Computed values

[hybrid DFT (HSE06)] Ba₂PbNb₂O₈ (R3̄m) (remark: doubtful: the cell and its end members may not have kept one structure): energy of mixing ΔE_mix (reference states: Ba₃Nb₂O₈ and Pb₃Nb₂O₈, both in space group R3̄m) = 17.19 meV/atom
[HISS] SrRu2O6 (P-31m): calculated HOMO-LUMO energy gap ΔEHL = 0.000 eV
[r²SCAN+D3(BJ)] V₆PdAl (Pm3̄), neutral vanadium vacancy defect, 32-atom cell: density of states within about 0.4 eV of the Fermi energy = 1.168 states/eV per atom
[hybrid DFT (HSE06)] Y₃Ru₂Zn (P4/mmm): calculated bandgap energy = 0.00 eV
[HSE06+D3] InGa2Te3 (C2/m), sheet, 1 layer: cleaving energy = 0.18 J m-2
[hybrid DFT (HSE06)] epsilon-Fe₃Ge: density of states within about 0.4 eV of the Fermi energy = 0.352 states/eV per atom, spin polarization near EF = -26.61 %, largest local spin magnetic moment μ_spin = 2.854 μB [experiment: ordered moment 2 μB (hexagonal kagome, Mn3Sn type, for Fe)]
[DFT (r2SCAN)] SnSSe (R3m), neutral selenium self-interstitial, 24-atom cell, from the pure elements: formation energy E_f = 1.88 eV
[DFT (r2SCAN)] Zr₂Zn₃(1 0 0) slab (P4/mbm), 6.5 Å film: density of states within about 0.2 eV of the Fermi energy = 0.599 states/eV per atom
[DFT (LDA)] FePbO3 (R-3): magnetization M = 0.40 μB/atom
[DFT (r2SCAN)] ZnNiGaO4 (Imma), Cd substituting for Zn, 1 in 4: density of states within about 0.4 eV of the Fermi energy = 0.175 states/eV per atom, spin polarization near EF = 99.88 %, total spin magnetic moment of the cell = 4 μB, largest local spin magnetic moment μ_spin = 0.921 μB
[DFT (PBEsol)] Au4CuSn3 (P-6m2), neutral Cu-on-Sn antisite (site 2 of 2), 32-atom cell, from the pure elements (remark: doubtful): formation energy E_f = 1.03 eV
[HSE03] RbNbAsO₅Cl(1 0 0) slab (P4/nmm), 13.4 Å film (remark: doubtful: it includes the strain energy of another functional's geometry): γ_surf = 0.41 J m-2
[vdW-DF2] lisiguangite (CuPtBiS₃), (0 0 1) face, 6.2 Å film (remark: doubtful: it includes the strain energy of another functional's geometry): γ_surf = 0.32 J m-2
[revM11] KH₃O₂ (P2₁/c): calculated largest spacing between adjacent energy levels near the Fermi level = 11.46 eV, calculated HOMO-LUMO energy gap ΔEHL = 11.46 eV
[hybrid DFT (HSE06)] RbBrF₂ (R3̄m): average volume per atom = 28.0 Å3/atom
[rVV10] Hf3Zr2S4Se6 (Cm), sheet, 1 layer: calculated bandgap energy = 0.68 eV
[hybrid DFT (HSE06)] Cu₂SiSe₃ (Cc): formation energy = -0.43 eV/atom
[mBEEF] Sc₂TeS (R3m), neutral sulfur vacancy defect, 28-atom cell, from the pure elements (remark: doubtful: it includes the strain energy of another functional's geometry): formation energy E_f = 4.66 eV
[SCAN] Sr2Sb (I4/mmm), Pb substituting for Sb, 1 in 10: total spin magnetic moment of the cell = 1 μB, largest local spin magnetic moment μ_spin = 0.034 μB
[GW (G0W0 from HSE06)] SnGe₂Si₃N₈ (R3̄m): calculated largest spacing between adjacent energy levels near the Fermi level = 3.634 eV, calculated HOMO-LUMO energy gap ΔEHL = 3.634 eV
[hybrid DFT (HSE06)] RbB₂NbO₆ (Pmn2₁), molybdenum incorporated on the niobium sublattice, 1 in 4: calculated HOMO-LUMO energy gap ΔEHL = 2.327 eV, total spin magnetic moment of the cell = 1 μB, largest local spin magnetic moment μ_spin = 0.865 μB
[r²SCAN-L] SrLaSi₄ (I4̄m2): density of states within about 0.4 eV of the Fermi energy = 0.319 states/eV per atom
[hybrid DFT (HSE06)] LaZr₂Sn(0 0 1) slab (Cmcm), 6.6 Å film: calculated bandgap energy = 0.00 eV
[hybrid DFT (HSE06)] Rb2HfCl6 (R-3), (10-11) surface, 11.6 Å film (remark: doubtful: it includes the strain energy of another functional's geometry): γ_surf = 0.05 J m-2